Ga5BP6 [Pmm2, no. 25] / r²SCAN / lowest zone-center optical phonon frequency (negative if imaginary) 83.14 1/cm / Tr(κL)/3 at room temperature 35.38 W/m-K / average κL at room temperature (isotopically pure) 36.89 W/m-K
ordered Mg0.75Hg0.25Se [Cmmm, no. 65] / GGA-PBEsol / lowest zone-center optical phonon frequency (negative if imaginary) -35.43 1/cm
Zr2S4Br3Cl [P1] / r2SCAN+D3(BJ) / lowest zone-center optical phonon frequency (negative if imaginary) 69.05 1/cm
WRu2Ni intermetallic [P4/mmm, no. 123], +2% [001] uniaxial strain, lateral dimensions fixed / HSE06 (remark: doubtful: differences from other cells or methods may come from unequal k-meshes, smearings or other settings) / lowest zone-center optical phonon frequency (negative if imaginary) 84.97 1/cm
RbYS2 [R-3m], at 2 GPa / GGA-PBEsol / lowest zone-center optical phonon frequency (negative if imaginary) 86.19 1/cm / Tr(κL)/3 at room temperature 5.391 W/m-K / κph(300 K) perpendicular to the c axis 5.934 W/m-K / c-axis lattice thermal conductivity at room temperature 4.307 W/m-K / average κL at room temperature (isotopically pure) 5.457 W/m-K
Ti3Pt4 intermetallic [I4/mmm, no. 139], -1.6% [100] uniaxial strain / PET-MAD-S 1.6 (machine-learned potential) / lowest zone-center optical phonon frequency (negative if imaginary) 57.31 1/cm
PdPbF6 (palladium lead fluoride) [R-3, no. 148], (0001) biaxial strain, ε = -1% / r²SCAN / lowest zone-center optical phonon frequency (negative if imaginary) 86.13 1/cm / average ε∞ 3.529 / polarization-averaged long-wavelength refractive index 1.879
RbCuS (rubidium copper sulfide) [Cmcm, no. 63] / GGA-PBEsol / lowest zone-center optical phonon frequency (negative if imaginary) 44.63 1/cm / average ε∞ 3.743 / polarization-averaged long-wavelength refractive index 1.935
BiMoN3 [Cmcm] / HSE06 / lowest zone-center optical phonon frequency (negative if imaginary) -36.60 1/cm
TaVCu6Zn4 intermetallic [I4/mmm, no. 139], applied [110]–[001] shear of +2.4% / GGA-PBEsol / lowest zone-center optical phonon frequency (negative if imaginary) 84.55 1/cm
MnRh2Ga [Fm-3m] / GGA-PBEsol / lowest zone-center optical phonon frequency (negative if imaginary) 190.1 1/cm
Ge3C [P6_3mc, no. 186] / HSE06 / lowest zone-center optical phonon frequency (negative if imaginary) 56.68 1/cm
VMoSi3Ge [Cm, no. 8], (100) biaxial strain, ε = +1.5% / GGA-PBEsol / lowest zone-center optical phonon frequency (negative if imaginary) 177.4 1/cm
Ni2AuAg intermetallic [Fm-3m, no. 225] / GGA-PBEsol / lowest zone-center optical phonon frequency (negative if imaginary) 138.1 1/cm
Ni2AgGa [I4/mmm] / GGA-PBEsol / lowest zone-center optical phonon frequency (negative if imaginary) 144.6 1/cm
LaSeO3Cl [P2_1/m, no. 11] / SevenNet-l3i5+D3(BJ) (machine-learned potential) / lowest zone-center optical phonon frequency (negative if imaginary) 34.34 1/cm
ordered Sn0.5Ge1.5C3 [I-4m2, no. 119] / GFN1-xTB (tight binding) / lowest zone-center optical phonon frequency (negative if imaginary) 96.62 1/cm
gamma-TeO2 [P2_12_12_1, no. 19] / r²SCAN / lowest zone-center optical phonon frequency (negative if imaginary) 53.75 1/cm / average ε∞ 4.565 / polarization-averaged long-wavelength refractive index 2.137; vs experiment: TeO2 (P41212): refractive index = 2.26 (at 633 nm); TeO2 (alpha, tetragonal paratellurite, P41212): electronic permittivity = 5.38 (single crystal, along c, 300 K, FT-IR reflectance)
Nb6Cr intermetallic [C2/m, no. 12], +0.5% [100] uniaxial strain / GGA-PBEsol / lowest zone-center optical phonon frequency (negative if imaginary) 96.22 1/cm
Y2LuAlS6 (yttrium lutetium aluminum sulfide) [R3, no. 146] / MACE-MPA-0+D3(BJ) (machine-learned potential) / lowest zone-center optical phonon frequency (negative if imaginary) 86.37 1/cm
ZnY3N (zinc yttrium nitride) [Pmmm, no. 47] / HSE06 / lowest zone-center optical phonon frequency (negative if imaginary) 67.23 1/cm
LuAl [Pm-3m], +0.8% uniaxial strain along [001] / optB86b-vdW / lowest zone-center optical phonon frequency (negative if imaginary) 233.3 1/cm
ordered HgS0.25Se0.75 [P3m1, no. 156] / PET-OMAD-S (machine-learned potential) / lowest zone-center optical phonon frequency (negative if imaginary) 17.80 1/cm
Nb2BC [Amm2, no. 38], lattice parameters set to V2BC values / r²SCAN / lowest zone-center optical phonon frequency (negative if imaginary) 283.1 1/cm